{"compound": "ordered Mg0.25Zn0.75O", "space_group": "P-43m, cubic", "method": "PBE", "theoretical smallest direct gap [eV]": 1.304, "experimental value": "Mg0.25Zn0.75O (alloy, P63mc): band gap 3.83 eV (film, optical absorption)"}
{"compound": "TiZrPb2O6", "space_group": "P4mm, tetragonal", "system": "-3.6% biaxial strain in the (100) plane", "method": "PBE", "hole mass (harmonic mean over directions) [m_e]": 0.487, "energy relative to the unstrained cell [meV/atom]": 18.75, "mean in-plane stress, positive in tension [GPa]": -6.155}
{"compound": "GaCuO2", "space_group": "Cmc21, orthorhombic", "system": "+1.5% biaxial strain in the (001) plane, other dimensions held", "method": "rev-vdW-DF2", "mean distance to the nearest neighbour [Å]": 1.901, "shortest distance from Ga to its first shell of neighbours [Å]": 1.845, "longest distance from Ga to its first shell of neighbours [Å]": 2.022}
{"compound": "GaTe", "system": "sheet, +2% uniaxial strain in its plane, at right angles to a shortest lattice vector", "method": "PBEsol+D3(BJ)", "lowest optical phonon at the zone centre (negative if imaginary) [cm⁻¹]": 39.42}
{"compound": "ReTaS3Te", "space_group": "P3m1, trigonal", "method": "r²SCAN", "density of states within about 0.2 eV of the Fermi level [states/eV per atom]": 0.854}
{"compound": "Ga4In2PAs5", "space_group": "Pm, monoclinic", "system": "+2.4% biaxial strain in the (001) plane, other dimensions held", "method": "PBE", "remark": "doubtful: the gap is so narrow that the bands may be crossed or inverted", "theoretical band gap [eV]": 0.0}
{"compound": "PtS2", "system": "sheet", "method": "PBEsol", "lowest optical phonon at the zone centre (negative if imaginary) [cm⁻¹]": 298.4}
{"compound": "In3P2Sb", "space_group": "I-4m2, tetragonal", "system": "at 4.5 GPa", "method": "SevenNet-l3i5 (machine-learned potential)", "remark": "without LO-TO splitting", "highest zone-center phonon frequency [cm-1]": 336, "experimental value": "In3P2Sb (alloy, F-43m): highest zone-centre phonon 295 cm⁻¹ (film, room-temperature Raman scattering)"}
{"compound": "TiZrSr2O6", "space_group": "P4/mmm, tetragonal", "system": "at 6 GPa", "method": "PBE", "remark": "doubtful", "hole mass (harmonic mean over directions) [m_e]": 1.288}
{"compound": "TiZrBiLiO6", "space_group": "Cm, monoclinic", "method": "PBE", "formation energy [eV/atom]": -2.5}
{"compound": "Ga4In4S3Se5", "space_group": "P3m1, trigonal", "system": "+6.75% shear strain between [1-100] and [0001]", "method": "PBE+D3", "remark": "doubtful: the cell's symmetry or starting geometry may have kept it from a lower structure", "mean electron effective mass [m_e]": 0.13}
{"compound": "AlScYN3", "space_group": "Imm2, orthorhombic", "method": "r²SCAN", "hole mass (harmonic mean over directions) [m_e]": 0.431}
{"compound": "GeO", "system": "2D sheet", "method": "HSE06", "electron affinity [eV]": 3.0}
{"compound": "Pt5PdGe2Si", "space_group": "Amm2", "system": "+1.5% uniaxial strain along [010]", "method": "r²SCAN", "density of states within about 0.2 eV of the Fermi level [states/eV per atom]": 0.211, "energy relative to the unstrained cell [meV/atom]": 1.151, "uniaxial stress, positive in tension [GPa]": 1.712}
{"compound": "TiReS3Se", "space_group": "P3m1", "method": "PBE+D3(BJ)", "net magnetic moment [μB/atom]": 0.1}
{"compound": "Zn2PBr", "system": "2D sheet", "method": "PBEsol", "remark": "doubtful", "ionization energy [eV]": 4.3}
{"compound": "phenacite-type Ge3N4", "system": "+3% biaxial strain in the (0001) plane", "method": "PW91", "remark": "doubtful", "hole mass (harmonic mean over directions) [m_e]": 2.581}
{"compound": "NiBiO3", "space_group": "R3c, rhombohedral", "system": "+0.5% biaxial strain in the (0001) plane", "method": "PBEsol", "energy relative to the unstrained cell [meV/atom]": 0.403, "mean in-plane stress, positive in tension [GPa]": 1.382}
{"compound": "Hf2FePt3", "space_group": "R-3m", "method": "MACE-MPA-0 (machine-learned potential)", "bulk modulus [GPa]": 214}
{"compound": "FeBN2", "space_group": "P-6m2, hexagonal", "method": "rVV10", "remark": "doubtful", "lattice constant c [Å]": 6.494}
{"compound": "ordered SnS0.25Se0.75", "space_group": "Pm, monoclinic", "method": "vdW-DF-C09", "volume [Å³/atom]": 26}
{"compound": "In2GaN3", "space_group": "P-3m1", "system": "+0.75% biaxial strain in the (10-10) plane", "method": "PET-OMAD-S (machine-learned potential)", "volume [Å³/atom]": 12}
{"compound": "SnPtS3Se", "space_group": "P3m1", "system": "-1.6% biaxial strain in the (0001) plane", "method": "GW (G0W0@PBE)", "theoretical band gap [eV]": 1.2}
{"compound": "BiNa2PO6", "space_group": "R-3, rhombohedral", "method": "HSE06", "theoretical smallest direct gap [eV]": 1.602}